DFT results

We ran MACE-MPA-0 (machine-learned potential) on Ga4In2PSb5 (P3m1, no. 156) and found that its bulk modulus K is 48 GPa.
We ran PET-OMat-S (machine-learned potential) on Fe4ZnGa (C2/m) and found that its lowest Γ-point phonon frequency excluding acoustic modes (imaginary reported as negative) is 96.66 cm^-1.
We ran vdW-DF-cx on a (110)-oriented surface of Heusler Co2GaMn (Fm-3m, no. 225) (4.0 Å thin film) (remark: doubtful: it includes the strain energy of another functional's geometry) and found that its surface energy is 2.66 J m-2.
We ran v2-sregTM on the (11-20) surface of LaFeSi2 (R-3m) (7.8 Å film) and found that its density of states within about 0.2 eV of the Fermi energy is 0.668 states/eV per atom, its spin polarization near the Fermi level is -19.03 % and its max. atomic spin moment m_s is 2.048 μ_B.
We ran r²SCAN on a (010)-oriented surface of CoCu4Ni (Cm, no. 8) (7.4 Å thin film) and found that its density of states within about 0.2 eV of the Fermi energy is 0.521 states/eV per atom, its spin polarization near the Fermi level is -25.20 % and its max. atomic spin moment m_s is 2.069 μ_B.
When the (110) surface of NdCu2In (Fm-3m) (4.7 Å film) is calculated with MS-B86bl, the E_vac − E_F is 2.56 eV.
When Ni substituting for Au in AuLaO (P4/nmm, no. 129) (substitution level 1/16) is calculated with r²SCAN, the a-axis lattice constant is 4.052 angstrom, the c is 7.554 angstrom, the ⟨d⟩ from the doped site to its 9 NNs is 3.207 angstrom and the relative change in volume per atom is -0.019 %.
When Zr8ZnCd3O2 (P1) is calculated with GGA-PBEsol, the mean atomic volume is 18.4 A^3/atom.
We ran r²SCAN on a (100)-oriented surface of PdSr2 (I4/mcm, no. 140) (14.9 Å thin film) and found that its E_vac − E_F is 2.40 eV.
We ran GGA-PBEsol on a neutral Sc-on-Bi antisite in Bi3Ga3Sc10 (P-62m, no. 189) (32-atom supercell, referenced to the pure elements) and found that its E_f is 2.99 eV.
We ran r²SCAN on Sn substituting for Mn (site 1 of 2) in CoMn2O6Ti (R3, no. 146) (substitution level 1/8) and found that its total spin moment m_s of the cell is 23 μ_B and its max. atomic spin moment m_s is 4.400 μ_B.
We ran mBEEF on a neutral Pd-on-Zr antisite in ZrPdAg (P63/mmc) (36-atom cell, from the pure elements) (remark: doubtful: it includes the strain energy of another functional's geometry) and found that its E_f is 1.33 eV.
When a (101)-oriented surface of Ag3Cu2 (P4/nmm, no. 129) (5.6 Å thin film) is calculated with HSE12, the density of states within about 0.2 eV of the Fermi energy is 0.211 states/eV per atom.
We ran r2SCAN+D3(BJ) on a 2D sheet of In2S3Sb2Te3 (Pm, no. 6) (2L) (remark: doubtful) and found that its E_vac − E_F is 5.20 eV.
When a (110)-oriented surface of CoInIrSc (F-43m, no. 216) (6.7 Å thin film) is calculated with vdW-DF, the E_vac − E_F is 3.98 eV.
We ran GGA-PBEsol on a (110)-oriented surface of BiNbZr2 (P4/mmm, no. 123) (7.8 Å thin film) and found that its surface energy is 1.39 J m-2.
We ran MACE-MPA-0 (machine-learned potential) on MoNb5 (Cmmm, no. 65) (remark: without LO-TO splitting) and found that its top zone-centre optical mode is 228 cm^-1.
When the (100) surface of La2Rh2Au (P4/mbm) (11.1 Å film) is calculated with GGA-PBEsol, the E_vac − E_F is 3.03 eV.
We ran SevenNet-l3i5 (machine-learned potential) on a neutral Zn-on-Cd antisite in CdZnTe2 (P3m1) (36-atom cell, from the pure elements) and found that its E_f is -0.06 eV.
We ran PBEsol+DMFT on CoMg2O6W (R3, no. 146) and found that its maximum long-time d-shell magnetic moment in the paramagnetic phase is 2.856 μ_B and its maximum short-time (τ = 0) d-shell moment is 2.884 μ_B.
When angelellite (As2Fe4O11) (P-1, no. 2) is calculated with Hartree-Fock (remark: not the ground state), the max. atomic spin moment m_s is 4.545 μ_B. In the lab, it shows an ordered moment of 4.37 μB (for Fe, neutron powder diffraction).
When Sn substituting for Al in AlCo2Si2 (P-3m1, no. 164) (substitution level 1/9) is calculated with MS-B86bl (remark: doubtful: it includes the strain energy of another functional's geometry), the substitution energy E_sub is 1.95 eV.
When CoIn4Ir (I422, no. 97) is calculated with LDA (remark: doubtful: it includes the strain energy of another functional's geometry), the energy of mixing ΔE_mix (reference states: IrIn2 and CoIn2, both in space group I4/mcm) is 14.69 meV atom⁻¹.
When BiLa2Rh2 (P4/mbm, no. 127) is calculated with PET-OMAD-S (machine-learned potential), the ΔE_f is -0.79 eV per atom.